compound, symmetry, expt., theory, result
Ca2Pd4Ge3, Cmcm, -, r2SCAN, density 6.78 g/cm³; energy above competing phases 135 meV/atom; cohesive energy 4.21 eV/atom; states at Fermi level 0.56 per eV per atom
Mg16Sn8Ge8P31N, P1, -, r2SCANh, theoretical band gap with spin-orbit coupling 2.04 eV; density 3.27 g/cm³; energy above competing phases 35 meV/atom
MnGa3(NO2)4(NO3)16, P1, -, r2SCAN+rVV10, bulk modulus 19 GPa
27R-SiC, R3m, "volume 10.34 Å³/atom (27-layer polytype, diffraction)", r2SCAN, volume 10.3 Å³ per atom